DFT-PBEsol gives Rh8Au (I4/mmm) a mass per unit volume of 13.56 g/cm^3, a mean NN distance of 2.634 Å, an a-axis length of 8.099 Å, a lattice parameter c of 3.809 Å and a ⟨d⟩ from the Au site to its 12 NNs of 2.737 Å.

DFT-r2SCAN gives Ag4BaAs2 (R-3m) a mass per unit volume of 7.689 g/cm^3, a mean NN distance of 2.783 Å, an a-axis length of 4.610 Å, a lattice parameter c of 25.29 Å and an Ag-site bond distance averaged over the first neighbor shell of 2.880 Å.

DFT-HSE06 predicts that Ga3Cu3SeS5 (P31m) has a mass per unit volume of 5.015 g/cm^3, a mean NN distance of 2.317 Å, an a-axis length of 6.222 Å, a lattice parameter c of 6.310 Å and a ⟨d⟩ from the Ga site to its 6 NNs of 2.502 Å.

DFT-r2SCAN gives Ti4N3O (Cmmm) a mass per unit volume of 5.402 g/cm^3, a mean NN distance of 2.079 Å, an a-axis length of 6.000 Å, a b lattice parameter of 8.506 Å, a lattice parameter c of 3.005 Å and a ⟨d⟩ from the N site to its 6 NNs of 2.098 Å.

DFT-PBEsol predicts that CuCo3Al2 (P4/mmm) has a mass per unit volume of 7.328 g/cm^3, a mean NN distance of 2.430 Å, an a-axis length of 2.825 Å, a lattice parameter c of 8.359 Å and a ⟨d⟩ from the Cu site to its 8 NNs of 2.425 Å.

HSE06+D3 gives Ge2H6Cl5SeTa (Cmc21) a mass per unit volume of 3.022 g/cm^3, a mean NN distance of 1.895 Å, an a-axis length of 8.536 Å, a b lattice parameter of 13.34 Å, a lattice parameter c of 11.36 Å and a ⟨d⟩ from the Ge site to its 3 NNs of 1.515 Å.

DFT-r2SCAN gives CsMnFeO6 (P-31m) (remark: not the ground state) a mass per unit volume of 4.076 g/cm^3, a mean NN distance of 1.958 Å, an a-axis length of 4.890 Å, a lattice parameter c of 13.36 Å and a ⟨d⟩ from the Fe site to its 6 NNs of 1.835 Å.

DFT-HSE06 predicts that NaBaTiBiO6 (F-43m) (+0.5% biaxial strain in the (001) plane) has a mass per unit volume of 6.456 g/cm^3, a mean NN distance of 2.150 Å, a minimum distance from Ba to its nearest neighbors of 2.854 Å, a longest Ba bond length in the first coordination shell of 2.866 Å and an ε⊥ (normal to the (001) plane) of -0.281 %.

DFT-r2SCAN predicts that Cu5Ag4 (I4/m) has a mass per unit volume of 9.657 g/cm^3, a mean NN distance of 2.571 Å, an a-axis length of 9.354 Å, a lattice parameter c of 2.944 Å and a Cu-site bond distance averaged over the first neighbor shell of 2.706 Å.

DFT-r2SCAN predicts that Sc2CuC2 (C2/m) has a mass per unit volume of 4.277 g/cm^3, a mean NN distance of 2.036 Å, an a-axis length of 10.33 Å, a b lattice parameter of 4.678 Å, a lattice parameter c of 6.574 Å and a lattice angle β of the conventional cell of 119.8 degrees.

rVV10 predicts that MoTaSeTe3 (P3m1) has a mass per unit volume of 7.831 g/cm^3, a mean NN distance of 2.734 Å, an a-axis length of 3.607 Å, a lattice parameter c of 27.80 Å and a ⟨d⟩ from the Ta site to its 6 NNs of 2.735 Å.

DFT-HSE06 gives LaBiIn2O6 (P-6m2) a mass per unit volume of 7.268 g/cm^3, a mean NN distance of 2.172 Å, an a-axis length of 3.766 Å, a lattice parameter c of 25.05 Å and a ⟨d⟩ from the La site to its 6 NNs of 2.413 Å.

DFT-r2SCAN gives Al7P2As2Sb3 (R3m) a mass per unit volume of 3.654 g/cm^3, a mean NN distance of 2.476 Å, an a-axis length of 4.122 Å, a lattice parameter c of 70.97 Å and a ⟨d⟩ from the Al site to its 4 NNs of 2.531 Å.

DFT-r2SCAN gives C12H30I4N2 (C2/m) (at 3 GPa) a mass per unit volume of 2.568 g/cm^3, a mean NN distance of 1.246 Å, a minimum distance from N to its nearest neighbors of 1.484 Å, a longest N bond length in the first coordination shell of 1.501 Å and a relative change in volume ΔV/V0 of -20.94 %.

DFT-PBEsol gives WCo7 (Fm-3m) (+2% biaxial strain in the (001) plane) a mass per unit volume of 11.24 g/cm^3, a mean NN distance of 2.480 Å, a minimum distance from W to its nearest neighbors of 2.480 Å, a longest W bond length in the first coordination shell of 2.536 Å and an ε⊥ (normal to the (001) plane) of -2.564 %.

r2SCAN+rVV10 gives SbGa5N5As (P3m1) a mass per unit volume of 6.288 g/cm^3, a mean NN distance of 2.006 Å, an a-axis length of 3.174 Å, a lattice parameter c of 18.62 Å and a Sb-site bond distance averaged over the first neighbor shell of 2.189 Å.

DFT-PBEsol predicts that Sc3PbB (Pm-3m) has a mass per unit volume of 5.902 g/cm^3, a mean NN distance of 2.507 Å, an a-axis length of 4.630 Å and a ⟨d⟩ from the Sc site to its 2 NNs of 2.315 Å. As measured, it has a = 4.622 Å (diffraction).

DFT-HSE06 gives ordered HgAs0.75P1.25 (P1) a mass per unit volume of 6.624 g/cm^3, a mean NN distance of 2.349 Å, an a-axis length of 5.315 Å, a b lattice parameter of 5.551 Å, a lattice parameter c of 10.04 Å and a ⟨d⟩ from the Hg site to its 4 NNs of 2.615 Å.

DFT-r2SCAN gives Mo3Sb (Pm-3n) (+3% biaxial strain in the (001) plane) a mass per unit volume of 9.892 g/cm^3, a mean NN distance of 2.630 Å, a minimum distance from Sb to its nearest neighbors of 2.827 Å, a longest Sb bond length in the first coordination shell of 2.928 Å and an ε⊥ (normal to the (001) plane) of -1.972 %.

DFT-r2SCAN predicts that LaNi4In (Cmmm) has a mass per unit volume of 8.536 g/cm^3, a mean NN distance of 2.546 Å, an a-axis length of 5.149 Å, a b lattice parameter of 8.973 Å, a lattice parameter c of 4.114 Å and a Ni-site bond distance averaged over the first neighbor shell of 2.675 Å.

DFT-r2SCAN gives Sr2Nb3O8 (C2/m) a mass per unit volume of 5.186 g/cm^3, a mean NN distance of 2.076 Å, an a-axis length of 12.31 Å, a b lattice parameter of 6.172 Å, a lattice parameter c of 5.275 Å and a lattice angle β of the conventional cell of 111.7 degrees.

DFT-PBEsol predicts that Fe2AsI (R3m) has a mass per unit volume of 6.470 g/cm^3, a mean NN distance of 2.437 Å, an a-axis length of 3.575 Å, a lattice parameter c of 21.80 Å and a ⟨d⟩ from the I site to its 4 NNs of 2.853 Å.

DFT-r2SCAN predicts that ZrNbGaC (P-6m2) has a mass per unit volume of 7.094 g/cm^3, a mean NN distance of 2.397 Å, an a-axis length of 3.219 Å, a lattice parameter c of 13.87 Å and a ⟨d⟩ from the Zr site to its 3 NNs of 2.277 Å.

DFT-HSE06 gives Cu2ZnTiS4 (I-4) a mass per unit volume of 3.976 g/cm^3, a mean NN distance of 2.300 Å, an a-axis length of 5.371 Å, a lattice parameter c of 10.67 Å and a ⟨d⟩ from the Ti site to its 4 NNs of 2.279 Å.

DFT-r2SCAN gives MgSiB4 (Pmmm) a mass per unit volume of 2.964 g/cm^3 and a mean NN distance of 1.957 Å.

DFT-PBEsol gives Hf2CoAl3 (Cmmm) a mass per unit volume of 8.502 g/cm^3, a mean NN distance of 2.700 Å, an a-axis length of 3.817 Å, a b lattice parameter of 12.09 Å, a lattice parameter c of 4.206 Å and a ⟨d⟩ from the Hf site to its 12 NNs of 2.872 Å.

DFT-r2SCAN predicts that Au2CuSbS4 (I-42m) has a mass per unit volume of 6.663 g/cm^3, a mean NN distance of 2.363 Å, an a-axis length of 5.498 Å, a lattice parameter c of 11.67 Å and a ⟨d⟩ from the Au site to its 4 NNs of 2.484 Å.

HSE06+D3 predicts that CClSb (I4mm) has a mass per unit volume of 2.240 g/cm^3, a mean NN distance of 1.704 Å, an a-axis length of 5.759 Å, a lattice parameter c of 7.565 Å and a Sb-site bond distance averaged over the first neighbor shell of 1.860 Å.

DFT-PBEsol predicts that USb (Pm-3m) has a mass per unit volume of 12.13 g/cm^3, a mean NN distance of 3.174 Å, an a-axis length of 3.665 Å and a minimum distance from U to any other atom of 3.174 Å. In experiments on USb (NaCl type, Fm-3m), the density is 9.98 g/cm³.

DFT-r2SCAN gives ordered Sn1.5Si1.5N4 (R3) a mass per unit volume of 5.385 g/cm^3, a mean NN distance of 1.802 Å, an a-axis length of 9.776 Å, a lattice parameter c of 6.175 Å and a ⟨d⟩ from the Sn site to its 4 NNs of 2.008 Å.

DFT-r2SCAN predicts that Hf2TiCrN4 (Imma) (Imma order with 62% unlike pairs) has a mass per unit volume of 10.18 g/cm^3, a mean NN distance of 2.166 Å, an a-axis length of 6.219 Å, a b lattice parameter of 8.761 Å and a lattice parameter c of 6.141 Å.

DFT-r2SCAN predicts that Cd4S3 (R-3m) has a mass per unit volume of 6.060 g/cm^3, a mean NN distance of 2.721 Å, an a-axis length of 3.810 Å, a lattice parameter c of 35.70 Å and a Cd-site bond distance averaged over the first neighbor shell of 2.723 Å.